monoclinic sodium scandium gold oxide (NaSc2AuO4) (space group C2/m), -2.4% strain applied along the [100] axis | PBE | lattice constant a: 12.41 Å | lattice constant b: 3.269 Å | lattice constant c: 5.622 Å | density: 5.462 g/cm³ | mean distance to the nearest neighbour: 2.068 Å | shortest distance from Sc to its first shell of neighbours: 2.083 Å
tetragonal GaGeSbSe4 (space group I-4m2) | LDA | volume: 22.8 Å³ per atom
CuBr (space group Fm-3m) | GFN1-xTB (tight binding) (remark: doubtful) | hole mass (harmonic mean over directions): 1.703 m_e [measured: CuBr (F-43m): hole mass 1.4 m_e]
tetragonal AlGa2PAs2 (space group I-4m2), biaxial ε∥ = +1%, (001) plane | GFN1-xTB (tight binding) | volume: 22.9 Å³ per atom
monoclinic Re4S5Se3 (space group Cm) | PET-OMAD-S (machine-learned potential) (remark: doubtful: it includes the strain energy of another functional's geometry) | formation energy: -0.35 eV per atom
monoclinic Cs2PNO6 (space group Pm), biaxial ε∥ = +1%, (100) plane | PBEsol | energy relative to the unstrained cell: 0.082 meV/atom | mean in-plane stress, positive in tension: 0.101 GPa
monoclinic InBAl2P4 (space group Pm) | PBE0 | calculated smallest direct gap: 2.131 eV
β-silicon nitride, P63 starting geometry | SevenNet-0 (machine-learned potential) | volume: 10.6 Å³ per atom [measured: volume 10.39 Å³/atom (150 K, diffraction)]
bismuth, freestanding sheet | r2SCAN (remark: doubtful: the k-points may have missed a band edge, or a crossing of bands) | electron affinity: 3.42 eV
rhombohedral gallium aluminum sulfide (GaAl3S6) (space group R3), biaxial ε∥ = +0.8%, (0001) plane | PBE | energy relative to the unstrained cell: 1.338 meV/atom | mean in-plane stress, positive in tension: 1.588 GPa
cubic FeBa2TeO6 (space group Fm-3m) | PET-OMat-S (machine-learned potential) | shear modulus (Hill average): 33.27 GPa | Young's modulus (Hill average): 90.73 GPa | elastic constant C11: 123.4 GPa | elastic constant C12: 104.5 GPa | elastic constant C44: 71.65 GPa | Poisson's ratio (Hill average): 0.363
CsCl-type HgLi (space group Pm-3m), -0.75% strain applied along the [110] axis | PET-OMat-S (machine-learned potential) | volume: 18.4 Å³ per atom [measured: unstrained HgLi (Pm-3m): volume 17.76 Å³/atom (diffraction)]
tetragonal yttrium scandium indium nitride (YScInN3) (space group I4mm), biaxial ε∥ = -3%, (100) plane | MACE-MPA-0 (machine-learned potential) | energy relative to the unstrained cell: 25.57 meV/atom | mean in-plane stress, positive in tension: -10.87 GPa
hexagonal Co5Cu intermetallic (space group P-62m), +3.6% strain applied along the [1-100] axis | PBEsol (remark: doubtful) | mean transverse strain: -1.071 %
Cu3Au-type Pt3Mn, FM state | PBEsol | density of states within about 0.4 eV of the Fermi level: 0.824 states/eV per atom | spin polarisation near the Fermi level: 36.57 % | largest spin moment on one atom: 3.595 μB [measured: Pt3Mn (Pm-3m): ordered moment 3.6 μB (for Mn)]
tetragonal BST50 (space group P4/mmm), +2.4% strain applied along the [100] axis | PBEsol | volume: 12.3 Å³ per atom